First-principles data

We ran DFT-r2SCAN on rhombohedral Hf4MgC3 in R-3m, rhombohedral and found that its density is 10.47 g/cm³, its energy above competing phases is 28 meV/atom, its cohesive energy is 7.09 eV/atom and its states at Fermi level is 0.34 per eV per atom.

When ScTiAlB2 in Amm2 is calculated with DFT-r2SCAN, the net magnetic moment is 0.00 μB/atom.

When sinoite (Si2ON2) (gap: HSE06) is calculated with the Bethe-Salpeter equation (on r2SCAN's bands), the binding energy of the lowest singlet exciton by the Bethe-Salpeter equation is 0.550 eV and the height of the lowest singlet exciton above the lowest triplet is 109.7 meV.

When epsilon-FeSi-type NiSi is calculated with DFT-r2SCAN, the volume is 11.1 Å³/atom. Measurements on NiSi (Pnma) find a volume of 12.15 Å³/atom (diffraction).

When orthorhombic BeY2LuB5 in Amm2, orthorhombic (compare: mixture) is calculated with PBEsol against the same mixture, the energy in PBEsol above the mixture of its competing phases is 71 meV per atom.

When monoclinic Ag3O4 in P21/c, monoclinic is calculated with DFT-r2SCAN, the formation energy is -0.09 eV/atom.

When orthorhombic Nb2SrO6 in Pmc21, orthorhombic is calculated with DFT-r2SCAN, the density is 4.94 g/cm³ and the cohesive energy is 6.61 eV/atom. As measured, Nb2SrO6 (monoclinic, P21/c) has a density of 5.11 g/cm³ (298 K).

When tetragonal SnPtLi2 in P42/mmc, tetragonal is calculated with DFT-r2SCAN, the density is 8.58 g/cm³, the cohesive energy is 3.68 eV/atom and the states at Fermi level is 0.238 per eV per atom.

When Mg2Zn2Ta2O9 in P-3 (no spin) is calculated with r2SCAN+rVV10, the calculated band gap is 4.18 eV.

When orthorhombic GaNbGe in Cmcm, orthorhombic is calculated with phonons alone in r2SCAN, at 300 K, the mean free path of electrons at 300 K in r2SCAN is 12.5 nm.

When monoclinic VBe2O3F3 in C2, monoclinic is calculated with r2SCAN, of the electrons alone, at long wavelengths, the refractive index is 1.548 and the birefringence is 0.113.

We ran r2SCAN+rVV10 on monoclinic ScHgCsS3 in P21/m, monoclinic and found that its density is 4.67 g/cm³ and its cohesive energy is 3.84 eV/atom.